Computed values

Within GW (G0W0@r2SCAN), Cd2ZnSe3 (Cc) is found to have a calculated energy band gap of 1.72 eV. Experimentally, Cd2ZnSe3 (alloy, P63mc) has a band gap of 1.99 eV (295 K, photoluminescence).
Within DFT-PBEsol, BiAlNb6 (Pm-3) is found to have a volume per atom of 17.9 Å^3/atom.